Computed values

Zn25Cd2 (Cm, monoclinic), distant pair; r²SCAN+D3(BJ)+SOC (remark: doubtful: the cells may differ in a second way, such as a distortion that only some of them made, so their differences needn't come from the stated change); density of states within about 0.4 eV of the Fermi energy: 0.205 states/eV per atom
Y2PdAs2 (P63mc), (11-20) surface, 4.2 Å film; HISS (remark: doubtful: this k-mesh is coarse for a metal); EA: 3.24 eV
Hf2WTiO8 (Imm2, orthorhombic), (100) surface, 10.0 Å thick film; HSE06 hybrid DFT (remark: doubtful); calculated electronic band gap: 0.95 eV
Ti2Ge (P4/nmm, tetragonal); HSEsol; calculated electronic band gap: 0.00 eV
Ta2Co (I4/mcm, tetragonal), substitutional sodium on the tantalum site, site fraction 1/16; OFR2; density of states within about 0.4 eV of the Fermi energy: 0.966 states/eV per atom
LaAg8Cu4 (C2/m, monoclinic), substitutional gold on the silver site (14-fold site), site fraction 1/16; rMS-RPBEl (remark: doubtful: it includes the strain energy of another functional's geometry); ΔE_sub: -0.41 eV
Cu4Si2Te5Se (P1, triclinic); PET-OMAD-S (machine-learned potential); G_Hill: 23.29 GPa; Young's modulus E in the Hill approximation: 61.90 GPa; highest zone-center phonon frequency of the computed cell: 351.8 cm⁻¹; formation energy referenced to the Cc phases of Cu2SiSe3 and Cu2SiTe3: 15.39 meV atom⁻¹; ν_VRH: 0.329; polycrystalline longitudinal sound velocity: 3.979 km/s
UCu2Si2 (I4/mmm, tetragonal); GGA-PBEsol; total magnetic moment per atom: 0.46 μB per atom; vs experiment: saturation moment per atom 0.31 μB (single crystal, 4.2 K, magnetisation)